[r²SCAN+U] YVO3 (Pnma), (100) surface, on: anion: H adsorption energy at an anion site = 0.04 eV
[DFT-HSE06] Lu6WO12 (R-3): computed band gap = 4.50 eV
[DFT-r2SCAN] V2CP MAX phase (#194): compression modulus = 238 GPa
[DFT-r2SCAN] ordered PbZr0.2Ti0.8O3 (#35), neutral lead vacancy defect, Pb-rich: defect formation energy = 4.06 eV
[DFT-HSE06] AgPbSbTe3 (#156): computed band gap = 0.47 eV
[DFT-r2SCAN] NaSr2Ta3O9 (12-31) (#164): surface formation energy = 1.37 J m-2
[r²SCAN+rVV10] Sc10Bi3Te3 (#189): maximum on-site magnetic moment = 0.30 μB, μ0M = 0.00 T, absolute value of the spin polarization at EF = 0.00 %, energy advantage of parallel spin alignment over the best alternative arrangement = -10 meV per magnetic atom
[r²SCAN+rVV10] BaCuTeF (#129): elongation of the equilibrium crystal shape = 1, ECS flatness = 1.06, surface area fraction of the dominant form on the equilibrium crystal shape = 54 %, weighted surface energy γ̄ (Wulff shape) = 0.54 J m-2, energy of formation for a particle 5 nanometres in size = -2.064 eV atom⁻¹, sphericity (Wulff construction) = 0.93
[HSE06 with spin-orbit coupling where it matters, at 300 K] Sm2Ti2O7 (Fd-3m) (remark: without spin-orbit coupling): density of states effective mass for electrons mde with the HSE06 hybrid functional = 1.57 mₑ
[DFT-r2SCAN] Sc3Pd4 (#148), neutral palladium vacancy defect, Pd-rich: defect formation energy = 1.69 eV
[DFT-r2SCAN] NdPdPt2B (#99): shear modulus = 58 GPa, Young's modulus E = 157 GPa
[HSE06+D3] ordered Hg0.2Zn0.8Te (#160): net spin moment = 0.00 Bohr magnetons per atom
[DFT-r2SCAN] Ba3CeCr2O9 (#164): calculated density = 6.54 g cm⁻³, decomposition energy ΔEd (compound minus competing phases) = 75 meV atom⁻¹, E_coh per atom = 5.71 eV atom⁻¹
[DFT-r2SCAN] C36 TaCo2 (#194): mean atomic volume = 12.8 Å³/atom [observed: TaCo2 (Fd-3m): volume 12.59 Å³/atom (diffraction)]
[DFT-r2SCAN] Nb5GaSb2 (111) (#140): surface formation energy = 1.84 J m-2
[DFT-r2SCAN] La5C2I9 (#2): net spin moment = 0.00 Bohr magnetons per atom
[r²SCAN+rVV10, with faces that a learned potential relaxed and DFT didn't] Na4HfSe4 (#137), face: (0 0 1): E_form of a 5 nm particle from MLFF-relaxed slabs not re-relaxed in DFT = -1.285 eV atom⁻¹
[HSE06 with spin-orbit coupling where it matters, at 300 K] InGa2P3 (Cc): m*_DOS,h (HSE06) = 0.72 mₑ
[r²SCAN+rVV10] scheelite-type barium molybdate: mean atomic volume = 16.5 Å³/atom [observed: volume 16.67 Å³/atom (298 K, diffraction)]
[DD-RSH-CAM with spin-orbit coupling] CuMgInTe3 (#8): computed difference between the lowest direct and fundamental band gaps (E_dir − Eg) in DD-RSH-CAM = 0.00 eV
[DFT-HSE06] olivine-type Ca2SiSe4: computed direct gap Eg^dir = 3.46 eV, computed Eg (with SOC) = 3.43 eV
[DFT-r2SCAN] ordered Cu2MgGeTe3.75S0.25 (110) (#8) (remark: may be polar): surface formation energy = 0.41 J m-2
[r²SCAN+rVV10] BaInBi (#62): mean atomic volume = 37.6 Å³/atom
[DFT-r2SCAN] NdTh2N3 (#70) (remark: 4f moments left out): net spin moment = 0.00 Bohr magnetons per atom
[DFT-HSE06] La2SiO5 (lanthanum oxyorthosilicate) (#14): computed direct gap Eg^dir = 6.27 eV, computed Eg (with SOC) = 6.20 eV, calculated density = 5.45 g cm⁻³, decomposition energy ΔEd (compound minus competing phases) = -35 meV atom⁻¹ [observed: optical gap 4.94 eV (undoped, indirect-allowed Tauc plot, diffuse reflectance)]
[r²SCAN+rVV10] CsCd4As3 (001) (#123) (remark: may be polar): surface formation energy = 0.58 J m-2
[r²SCAN+rVV10] CNS2F5 (#2): E_f = -1.07 eV atom⁻¹
[DFT-HSE06] ordered SnTe0.75S0.25 (#31): computed band gap = 0.58 eV
[DFT-r2SCAN] TmMn4Al8 (#139): E_f = -0.37 eV atom⁻¹
[the study of doping limits (r²SCAN, against HSE06's band edges)] hexagonal YGaO3 (#185): VBM-referenced Fermi energy at the hole-doping limit = 1.71 eV
[r²SCAN+U] ordered Sr0.25Ca0.75VP2O8 (#12): E_f = -2.78 eV atom⁻¹
[r²SCAN+rVV10] TiSnO4 (#65): E_f = -2.65 eV atom⁻¹